LaAgO2 [#194], at 10 gigapascals; DFT (PBE) (remark: without LO-TO splitting); highest-frequency Γ mode without LO–TO splitting: 668 1/cm
niobium diselenide [#88]; MACE-MPA-0 (machine-learned potential) (remark: doubtful); average volume per atom: 23.8 Å3/atom; vs lab value: NbSe2 (P-6m2): volume 21.56 Å³/atom (diffraction)
Mn3FeSi4 [#146]; PET-OMat-S (machine-learned potential); average volume per atom: 11.4 Å3/atom
MgZnNF [P-6m2], -3% biaxial strain in the (0001) plane; SevenNet-0 (machine-learned potential) (remark: without LO-TO splitting); highest-frequency Γ mode without LO–TO splitting: 482 1/cm
ReSSe, nanosheet; PET-OMAD-S (machine-learned potential); average in-plane Young's modulus of the sheet: 86.81 N/m
SnSi7 [R3], -4.5% biaxial strain in the (11-20) plane, other dimensions held; GFN1-xTB (tight binding); E(ε) − E(0): 57.00 meV per atom; average in-plane stress (σxx + σyy)/2 (tensile > 0): -10.60 GPa
Pb2ZrSnO6 [#42]; r2SCAN meta-GGA; average volume per atom: 14.1 Å3/atom
W4S3Se5 [P3m1], -1.5% biaxial strain in the (0001) plane; GFN1-xTB (tight binding); average volume per atom: 17.6 Å3/atom
MgH2 [Pnma]; PET-OMat-S (machine-learned potential); ΔEf: -0.11 eV/atom; vs lab value: MgH2 (TiO2 type, P42/mnm): formation enthalpy -17.79 kcal/mol, or -0.2572 eV/atom
MoSeTe [#187]; r2SCAN+D3(BJ); effective mass of electrons: 0.65 mₑ
Ba2SrTi3O9 [#8], under biaxial strain of -1% in the (001) plane; MACE-MPA-0+D3(BJ) (machine-learned potential); average volume per atom: 12.5 Å3/atom
AuInSn2 [#164]; PET-MAD-S 1.6 (machine-learned potential); average volume per atom: 26.4 Å3/atom
PtNi3Ge4 [#6]; DFT (PBEsol); mean radius of the first coordination shell around the germanium site: 2.537 Å
sodium oxide [#225], -1.2% uniaxial strain parallel to [111]; DFT-LDA (remark: without LO-TO splitting); highest-frequency Γ mode without LO–TO splitting: 323 1/cm
hexaindium heptasulfide [#11]; DFT (PBEsol); average volume per atom: 22.6 Å3/atom; vs lab value: volume 22.86 Å³/atom (diffraction)
ZrMoGeSi3 [Amm2]; r2SCAN meta-GGA; N(E) within ~0.2 eV of EF: 0.367 states/eV per atom
ScAsO4 [I-4], on the lattice of ScPO4; revPBE+D3(BJ)-ATM (remark: doubtful); effective mass of electrons: 1.53 mₑ
IrCo2NiGe2 [#115], using the IrPd2NiGe2 cell parameters; DFT (PBE); average nearest-neighbor distance: 2.541 Å; average distance from the Co site to its 13 nearest neighbors: 2.935 Å
InAl5P2As4 [#25], under biaxial strain of -2.4% in the (010) plane; DFT (PBEsol); theoretical minimum direct band gap: 0.883 eV
AgInCuSn [Pm], +2.4% biaxial strain in the (001) plane; DFT-LDA; theoretical band-gap energy: 0.00 eV
Nb4Se3 [R-3m]; PET-OMat-S (machine-learned potential) (remark: without LO-TO splitting); highest-frequency Γ mode without LO–TO splitting: 254 1/cm
PbSi5C6 [#157]; WC (remark: doubtful); effective mass of electrons: 0.38 mₑ
PbTiO2Se [#123]; DFT (PBEsol); average volume per atom: 16.2 Å3/atom
ScAlO3 [R3m]; PBE+D3(BJ); ΔEf: -2.96 eV/atom